DFT results

Task: estimate the HSE06 result for cubic Mn3Pt in Pm-3n (remark: not the ground state).
Answer: elastic constant C44 14.03 GPa, largest spin moment on one atom 4.310 μB, Poisson's ratio (Hill average) 0.364, longitudinal speed of sound in a polycrystal 3.990 km/s, transverse speed of sound in a polycrystal 1.846 km/s and elastic Debye temperature 242.6 K
Experimentally, Mn3Pt (Pm-3m) has an ordered moment of 3 μB (for Mn, 77 K, neutron powder diffraction).